DFT results

revTPSS gives a 2D slab of Ga₂TeSe (P6₃mc, hexagonal) (2 layers) (remark: doubtful) an electron affinity of 3.76 eV.

PBEsol predicts that a zinc-blende GaSb(1 1 0) slab (13.0 Å film) has an electron affinity of 4.11 eV. Experiment gives it an electron affinity of 4.06 eV (single crystal, (110) face, photoelectric threshold minus gap).

LDA gives a 2D slab of GeSb₂Te₄ (R3m, rhombohedral) (1 layer) (remark: doubtful) an electron affinity of 5.04 eV.

HSE06 gives a Li₃Bi(10-11) slab (P6₃/mmc, hexagonal) (11.2 Å film) an electron affinity of 2.51 eV.

PBE predicts that a zinc-blende ScN(1 1 0) slab (5.1 Å film) has an electron affinity of 2.34 eV.

LDA predicts that a SnSiGe₂(11-20) slab (P3m1, trigonal) (4.1 Å film, hydrogen-capped) has an electron affinity of 2.79 eV.

rVV10 gives a sheet of 2H-WTe2 (P63/mmc) (2 layers) an electron affinity of 3.83 eV.

vdW-DF2 predicts that S_Se⁰ in a sheet of Mo₃Se₂S₄ (36-atom cell) (remark: doubtful) has an electron affinity of 4.38 eV.

PBEsol gives a HfSnS₄(1 1 0) slab (Imma, orthorhombic) (10.4 Å film) an electron affinity of 5.25 eV.

revPBE predicts that a HfSiO₄(1 1 0) slab (I4₁/amd, tetragonal) (9.3 Å film) has an electron affinity of 3.02 eV.

HSE06 predicts that a 4H-SiC(10-10) slab (P6₃mc, hexagonal) (8.0 Å film, hydrogen-capped) has an electron affinity of 1.90 eV.

PBEsol predicts that a 2D slab of SnSSe (remark: doubtful) has an electron affinity of 5.26 eV.

HSE06 predicts that the (100) surface of BaBiO2Cl (Cmcm) (11.6 Å film) has an electron affinity of 3.72 eV.

LDA predicts that a PbSnSTe(11-20) slab (R3m, rhombohedral) (6.5 Å film) has an electron affinity of 4.28 eV.

LDA predicts that a 2D slab of orthorhombic GeS (1 layer) has an electron affinity of 3.66 eV. In experiments on GeS (Pnma), the electron affinity is 4.11 eV (photoemission ionisation energy minus band gap).

PBE predicts that the (100) surface of SnSiO4 (P-421m) (8.9 Å film) has an electron affinity of 5.33 eV.